Computed values

| Compound | Case | Functional | Volume per atom [Å³/atom] | measured |
|---|---|---|---|---|
| rock-salt titanium nitride | at 6 GPa | MEAM (force field) | 9.4 | TiN (Fm-3m) at ambient pressure: volume 9.49 Å³/atom (diffraction) |